Calculations on Cs2AgRhCl6 (Fm-3m) with revTPSS yield a calculated energy band gap of 0.78 eV.
Calculations on hexagonal InAuO$_2$ (No. 194) with GGA-PBEsol yield a volume per atom of 14.6 A^3/atom.
Calculations on K2AgIrCl6 (P-3m1) with LDA yield an average electron effective mass of 1.20 mₑ.
With GGA-PBEsol, we obtain for hexagonal PdRh$_3$ (No. 187) an intrinsic resistivity at 300 K of 13.6 μΩ-cm.
Calculations on mitrofanovite Pt$_3$Te$_4$ with HSE06 yield a calculated energy band gap of 0.00 eV. In the lab, it shows a band gap of 0 eV (trigonal layered mitrofanovite, metallic, no gap).
With GAM, we obtain for tetragonal AgK2OBr (P4/mmm) (with the lattice vectors of K2NaOBr) a calculated energy band gap of 0.61 eV.
With PET-MAD-S 1.6 (machine-learned potential), we obtain for tetragonal TiPd$_2$ (No. 139) ([001] axis strained uniaxially by -1%) a volume per atom of 15.2 A^3/atom.
With LDA, we obtain for monoclinic calcium dioxide (CaO$_2$) (No. 15) ([010] axis strained uniaxially by +1%) a volume per atom of 11.8 A^3/atom.